Mg5(CO3)4(OH)2·4H2O (P21/c): calculated and measured properties

Formation energy
- measured: -6514.9 kJ/mol for Mg5(CO3)4(OH)2(H2O)4, or -1.8249 eV/atom (formation enthalpy, hydromagnesite, 298.15 K)
- calculated, r²SCAN+rVV10: -1.815 eV/atom

Volume
- measured: 9.33 Å³/atom (diffraction)
- calculated, r²SCAN+rVV10: 9.12 Å³/atom

Density
- measured: 2.25 g/cm³ (hydromagnesite, specific gravity)
- calculated, r²SCAN+rVV10: 2.3 g/cm³